At the r2SCAN meta-GGA level, MgHf4N5 (I4/m) shows a V/N of 11.3 Å³ per atom.
According to r2SCAN+D4, Sc₂GeCl₂ (R3̄m) has a V/N of 22.6 Å³ per atom.
According to r2SCAN meta-GGA, MgGeSi (Cmcm) has a V/N of 18.9 Å³ per atom.
At the r2SCAN meta-GGA level, NaAlS₂ (I4̄2d) shows a V/N of 22.5 Å³ per atom.
At the r2SCAN+rVV10 level, Y4CuTe8 (Pc) shows a V/N of 29.2 Å³ per atom.
According to r2SCAN meta-GGA, Ca2NiPd2 (Cmce) has a V/N of 20.1 Å³ per atom.
At the r2SCAN+U level, Ba₃MoO₆ (P2₁/c) shows a V/N of 16.9 Å³ per atom.
According to r2SCAN meta-GGA, CuIn₃P₂S₂ (P4̄m2) has a V/N of 23.4 Å³ per atom.
At the r2SCAN meta-GGA level, Lu3P2Se (P-3m1) shows a V/N of 21.4 Å³ per atom.
According to r2SCAN+rVV10, BaSnSb₂ (I4/mcm) has a V/N of 33.5 Å³ per atom.
At the r2SCAN meta-GGA level, La₂Cu₁₅Al₂ (R3̄m) shows a V/N of 14.4 Å³ per atom.
At the r2SCAN meta-GGA level, TiW₈ (I4/mmm) shows a V/N of 15.8 Å³ per atom.
At the r2SCAN meta-GGA level, ReAlGe (I4mm) shows a V/N of 14.2 Å³ per atom.
At the HSE06 hybrid DFT level, Ba₃In₂P₄ (C2/c) shows a V/N of 30.2 Å³ per atom.
According to r2SCAN meta-GGA, HgCdO2 (C2/m) has a V/N of 16.1 Å³ per atom. As measured, HgCdO2 (C2/m) has a volume of 15.04 Å³/atom (diffraction).
At the HSE06 hybrid DFT level, InAsTe₃ (P2₁/c) shows a V/N of 36.7 Å³ per atom.